| Compound | Space group | Case | experiment | Functional | Remark | Result |
|---|---|---|---|---|---|---|
| CdBaSe2 | #62 | neutral vacant cadmium site | - | r²SCAN+rVV10 | - | change in total supercell magnetisation on introducing a vacancy 0.00 μ_B |
| Zr2Se(101) surface | #62 | - | - | DFT-r2SCAN | - | surface energy σ 1.4 J/m2 |
| RuMg3O6 | #146 | - | - | DFT-r2SCAN | - | largest atom-resolved magnetic moment 1.12 μ_B; μ_0M_s 0.23 T; spin polarization ratio at the Fermi energy (absolute value) 100 %; energy advantage of parallel spin alignment over the best alternative arrangement 42 meV per magnetic atom |
| CuIn3Sb2Te2 | Fmm2 | (010) surface | - | HSE06, as a correction to r²SCAN+rVV10 | - | ionisation energy calculated with HSE06 4.82 eV; HSE06 electron affinity of the most stable surface 4.18 eV |
| Al2GaAg8(31-1) surface | #12 | - | - | DFT-r2SCAN | - | work function 4.3 eV |
| Sr6CaSnB6O18 | #148 | interstitial sodium | - | r²SCAN, against HSE06's band edges | - | donor ionization energy 1.92 eV; depth ΔE of the deepest defect level from the closer of Ec and Ev 1.92 eV |
| Cu2BeSnTe4 | I-42m | (001) surface | - | DFT-r2SCAN | - | ionization potential 4.7 eV |
| trimagnesium dinitride | #51 | - | Mg3N2 (Ia-3): band gap 2.8 eV | DFT-HSE06 | - | theoretical minimum direct energy gap 2.42 eV |
| Cr5ZrP3 | #11 | - | - | DFT-r2SCAN | the magnetic order is undecided | largest atom-resolved magnetic moment 2.84 μ_B; μ_0M_s 0.00 T; spin polarization ratio at the Fermi energy (absolute value) 0.00 % |
| BiLiGe3Te5 | #8 | - | - | DFT-r2SCAN | - | enthalpy of formation -0.2 eV per atom |
| Nb36GaSi23 | Pmm2 | - | - | DFT-r2SCAN | - | atomic volume 16 A^3/atom |
| BaFe12O19 | P63/mmc | - | density 5.3 g/cm³ (magnetoplumbite, 298 K) | r²SCAN+U | - | density 5.26 g/cm³; ΔE vs. competing phases 0 meV atom⁻¹ |
| MoYB4 | #55 | - | - | the Wannier-Mott model (on r²SCAN's masses and permittivity) | by the Wannier-Mott model | theoretical binding energy of the exciton associated with the optical gap 0.00 eV |
| CdTi4N3 | P63/mmc | - | - | DFT-r2SCAN | - | atomic volume 12 A^3/atom |
| AlPt3Fe2(010) surface | #65 | - | - | DFT-r2SCAN | - | work function 4.9 eV |
| La3SbO7 | #63 | - | - | DFT-HSE06 | - | theoretical minimum direct energy gap 4.97 eV; theoretical SOC-corrected band gap 4.61 eV |
| Magnéli phase V6O11(010) surface | - | - | - | r²SCAN+rVV10 | - | work function 4.8 eV |
| Cu2MgBa2 | #71 | - | - | DFT-r2SCAN | - | magnetic moment 0.1 μB per atom |
| Ta3Bi7O18 | #1 | interstitial chlorine | - | the study of a defect (r²SCAN, against HSE06's band edges) | - | formation energy of the defect with the Fermi level at mid-gap, under growth conditions that favour it 2.39 eV; interstitial formation energy at mid-gap (elemental reference) 0.53 eV |
| Y2Ba3O6 | #139 | - | - | DFT-r2SCAN | - | shear modulus G 37 GPa; elastic modulus 99 GPa |
| AlW2(11-20) surface | #164 | - | - | DFT-r2SCAN | - | work function 4.9 eV |
| CuLaBaS3(131) surface | #63 | - | - | DFT-r2SCAN | - | surface energy σ 0.6 J/m2 |
| Cu8SiSe6 | #31 | - | Cu8SiSe6 (phase matching PDF 00-039-1200, Pmn21): band gap 1.33 eV (film, photoluminescence); Cu8SiSe6 (phase not stated): density 6.27 g/cm³ (theoretical density from X-ray cell) | DFT-HSE06 | - | theoretical minimum direct energy gap 1.33 eV; theoretical SOC-corrected band gap 1.30 eV; density 6.17 g/cm³; ΔE vs. competing phases -8 meV atom⁻¹ |
| Zn4Se3S | #121 | - | - | DFT-HSE06 | - | enthalpy of formation -0.9 eV per atom |